Compound & Space group & System & Theory & Remark & Result & experimental value \\
\hline
Rb2CaH4 & I4/mmm, no. 139 & biaxially strained by -3% in the (110) plane, cell otherwise fixed & PET-MAD-S 1.6 (machine-learned potential) & - & strain energy 5.755 meV per atom; average in-plane stress (tensile positive) -1.558 GPa & - \\
Ca4Mn6WO16 & Fmm2, no. 42 & - & PBE+U & - & mean atomic volume 16.2 Å3/atom & - \\
Fe2RuPt & P4/mmm, no. 123 & under 2 GPa & SevenNet-0 (machine-learned potential) & - & mean atomic volume 13.6 Å3/atom & - \\
CdI2-type HfSe2 & - & - & HSE06@PBE & - & calculated band gap Eg 1.03 eV & band gap = 1.13 eV (n-type) \\
ordered GaAs0.25Sb0.75 & R3m, no. 160 & (0001) plane strained biaxially by +3% & PBE+D3(BJ) & - & mean atomic volume 28.9 Å3/atom & - \\
Mn2AlSb3 & P-6m2, no. 187 & under 9 GPa & GGA-PBEsol & - & mean atomic volume 17.6 Å3/atom & - \\
Ir2Co5Ni & C2/m & +1.6% uniaxial strain along [100] & GGA-PBEsol & - & net magnetization 1.12 μ_B/atom & - \\
Pb2MnN2 & I4/mmm & - & LDA & doubtful: it includes the strain energy of another functional's geometry & E_form 0.45 eV/atom & - \\
KCu2NbSe4 & Ama2 & at 4 GPa & GGA-PBE & doubtful & electron band mass 1.27 m_e & - \\
Bi2SbTe3 & P3m1, no. 156 & - & TPSS & doubtful: it includes the strain energy of another functional's geometry & E_form -0.17 eV/atom & - \\
CsAlMo2O8 & P-3m1, no. 164 & - & GGA-PBE & doubtful: it includes the strain energy of another functional's geometry & E_form -2.29 eV/atom & - \\
ZnSnO2 & P4mm, no. 99 & - & PBE+D3(BJ) & - & E_form -1.15 eV/atom & - \\
In4P2AsSb & Pm, no. 6 & +0.75% axial strain in the [001] direction & r²SCAN & - & cell length a 7.502 Å; b lattice parameter 4.312 Å; c lattice constant 7.569 Å; density 5.173 g/cc; mean distance to the closest neighbouring atom 2.609 Å; minimum first-shell coordination distance d_min of As 2.617 Å & - \\
CdO & Fm-3m & - & PET-OMat-S (machine-learned potential) & - & K0 123 GPa & bulk modulus = 150 GPa (powder, high-pressure X-ray diffraction) \\
Ca3PBi & Pm-3m, no. 221 & - & GLLB-SC & - & calculated minimum direct band gap 1.150 eV & - \\
PtPb4 & P4/nbm & at 3 GPa & SCAN & doubtful: the k-mesh, or the interpolation on it, may be too coarse & electronic density of states near the Fermi level (within about 0.2 eV) 0.435 states/eV per atom & - \\
NiAuAg6In4 & Cm, no. 8 & - & GGA-PBEsol & - & E_form -0.05 eV/atom & - \\
CsCl & Pm-3m, no. 221 & (110) plane strained biaxially by -1.5% & GGA-PBE & - & calculated minimum direct band gap 5.077 eV & unstrained CsCl (Pm-3m): band gap = 8.3 eV \\
PtSe2 & - & isolated sheet & GGA-PBE & - & CBM depth below vacuum 4.30 eV & - \\
Ti3Ta3Al2C4 & P3m1, no. 156 & - & GGA-PBEsol & - & electronic density of states near the Fermi level (within about 0.4 eV) 0.317 states/eV per atom & - \\
ordered TiCl1.5Br1.5 & - & isolated sheet & HSE06 & - & max. atomic spin moment ms 0.833 μ_B & - \\
GeSb2S2Te2 & Cm, no. 8 & - & HSE06 & - & calculated minimum direct band gap 0.265 eV & - \\
CsCl-type CsH & - & +2.25% shear deformation between [110] and [001] & GGA-PBE & - & calculated minimum direct band gap 2.672 eV & CsH (Fm-3m): band gap = 4.4 eV (at zero pressure) \\
TaMoN2 & P-6, no. 174 & +1% axial strain in the [11-20] direction & GGA-PBE & - & calculated band gap Eg 0.00 eV & - \\
Co3Ag & Pmmm, no. 47 & (001) plane strained biaxially by -1.5% & GGA-PBEsol & - & electronic density of states near the Fermi level (within about 0.2 eV) 1.118 states/eV per atom; average electron speed at the Fermi level 2.619 10⁵ m/s; spin polarisation in the vicinity of the Fermi level -72.61 %; max. atomic spin moment ms 1.665 μ_B; average in-plane stress (tensile positive) -3.791 GPa & - \\
Ga5AlN6 & P3m1, no. 156 & (0001) plane strained biaxially by -1.2% & GW (G0W0@PBE) & - & calculated band gap Eg 3.48 eV & - \\
Fe2O3 & R-3c & +0.5% uniaxial strain along [1-100] & CHGNet 0.3.0 (machine-learned potential) & - & strain energy 0.114 meV per atom; σ_uniaxial (tensile > 0) 0.730 GPa & - \\
Ge2Ga2Te5 & P-3m1, no. 164 & - & r2SCAN+rVV10 & - & cell length a 4.088 Å; c lattice constant 16.77 Å; density 6.313 g/cc; mean distance to the closest neighbouring atom 2.814 Å; minimum first-shell coordination distance d_min of Te 2.715 Å; maximum distance from Te to its first-shell neighbors 3.066 Å & - \\
WN & P63mc, no. 186 & (0001) plane strained biaxially by +3% & GGA-PBEsol & - & cell length a 2.973 Å; c lattice constant 6.273 Å; density 13.68 g/cc; mean distance to the closest neighbouring atom 1.976 Å; minimum first-shell coordination distance d_min of N 1.976 Å; maximum distance from N to its first-shell neighbors 2.072 Å & unstrained WN (phase not stated): density = 15940 kg/m³ \\
Cs2PbZnBr6 & Pmm2 & - & BLYP+D3 & - & mean atomic volume 38.4 Å3/atom & - \\
BiAlO3 & R3m, no. 160 & (0001) plane strained biaxially by +2.4% & GGA-PBEsol & - & mean atomic volume 11.5 Å3/atom & - \\
Sc2PbSi & Pmn21, no. 31 & - & GGA-PBE & - & density 6.120 g/cc; mean distance to the closest neighbouring atom 2.783 Å; cell length a 3.869 Å; b lattice parameter 7.915 Å; c lattice constant 5.763 Å; average distance from the Sc site to its first coordination shell 2.879 Å & - \\